Task: estimate the PBEsol result for Ti4VBi2 (I4/mcm).
Answer: length of lattice vector a 10.44 Å, lattice constant c 5.058 Å, mass density 7.963 g/cm³, mean NN distance 2.648 Å and shortest nearest-neighbor distance 2.529 Å

Task: estimate the HSE06 result for Te substituting for Mg in rock-salt MgSe (Fm-3m) (1 in 27).
Answer: length of lattice vector a 5.503 Å, average nearest-neighbor distance at the 6-coordinate dopant site 2.907 Å and change in average atomic volume 2.047 %

Task: estimate the r2SCAN result for C substituting for N (site 2 of 2) in BaCaN4 (C2) (1 in 16).
Answer: length of lattice vector a 6.704 Å, unit-cell parameter b 4.189 Å, lattice constant c 6.957 Å, mean separation between the doped site and its nearest neighbour (NN) 1.191 Å and change in average atomic volume 1.834 %

Task: estimate the HSE06 result for fergusonite lutetium niobate (C2/c).
Answer: length of lattice vector a 6.986 Å, unit-cell parameter b 10.86 Å, lattice constant c 5.039 Å and ∠(a, c) of the conventional cell 131.8 deg
Experiment gives it a = 6.981, b = 10.827, c = 5.041 Å (single crystal, single-crystal X-ray diffraction, on the paper's own axes).

Task: estimate the r2SCAN result for niobium at the chromium position (Nb_{Cr}) in CrPt6In (P4/mmm) (1 in every 4 substituted).
Answer: length of lattice vector a 3.969 Å, lattice constant c 7.933 Å, average nearest-neighbor distance at the 12-coordinate dopant site 2.765 Å and change in average atomic volume 0.809 %

Task: estimate the r2SCAN result for Fe substituting for Ru in Ca2RuNiGe2 (P-4m2) (1 in 4).
Answer: length of lattice vector a 4.141 Å, lattice constant c 6.850 Å, average nearest-neighbor distance at the 4-coordinate dopant site 2.435 Å and change in average atomic volume 0.074 %

Task: estimate the rVV10 result for nitrogen at the oxygen position (N_{O}) (site 3 of 3) in V2O5 (vanadium(V) oxide) (P2_1/c) (dopant: N, 10%) (remark: doubtful).
Answer: length of lattice vector a 5.099 Å, lattice constant c 8.117 Å and change in average atomic volume 5.009 %

Task: estimate the r2SCAN result for Ti2TaCo (P4/mmm).
Answer: length of lattice vector a 2.996 Å, lattice constant c 6.775 Å, mass density 9.165 g/cm³, mean NN distance 2.647 Å and mean nearest-neighbour (NN) distance of cobalt for a coordination number of 8 2.576 Å